Computed values

BiVO4 [I4/mcm, tetragonal]; GGA-PBE; net moment: 0.00 μB per atom
KLaCd2S4 [R-3m, rhombohedral]; HSE; computed band gap: 2.85 eV
RbAgC2 [P-6m2, hexagonal]; r²SCAN; electronic permittivity by r2SCAN: 2.67
PTeO4F [Cc]; DD-r2SCANH with spin-orbit coupling; excess of the least direct gap over the band gap by DD-r2SCANH: 0.10 eV
RbCu2As4 [P42/mmc, tetragonal]; r2SCAN+rVV10; density: 5.34 g/cm³; energy above competing phases: 140 meV/atom; cohesive energy: 3.14 eV/atom; states at Fermi level: 0.36 per eV per atom
Th3Pd2Ga5Al4 [Immm, orthorhombic]; r²SCAN; energy of formation: -0.66 eV per atom
NaLiBeF4 [P63]; r²SCAN; net moment: 0.00 μB per atom
NpCuPO [P4/nmm, tetragonal]; r²SCAN; volume: 14.8 Å³ per atom [measured: volume = 14.57 Å³/atom (100 K, diffraction)]
K3MoF6 [Fm-3m, cubic]; GGA-PBE; computed band gap: 1.51 eV
NaMnCl3 [R3c]; r2SCAN+U+rVV10; density: 2.71 g/cm³; energy above competing phases: 17 meV/atom [measured: NaMnCl3 (ilmenite type, R-3): density = 2.62 g/cm³ (293 K, immersion in toluene)]
PbMnO3 [Fd-3m, cubic]; r²SCAN; net moment: 0.53 μB per atom
NH4PCl4 [P-1, triclinic]; r2SCAN+D4; density: 1.72 g/cm³; energy above competing phases: 35 meV/atom
YCuGeH [P-6m2, hexagonal]; r²SCAN; energy of formation: -0.60 eV per atom
LiMnVCl6 [P312, trigonal]; r2SCAN+U+rVV10; volume: 21.7 Å³ per atom
PrCuPb [P63/mmc, hexagonal]; r²SCAN; density: 9.15 g/cm³; energy above competing phases: 45 meV/atom; states at Fermi level: 0.22 per eV per atom
KCrTe2 [P-3m1]; GGA-PBE; energy of formation: -0.56 eV per atom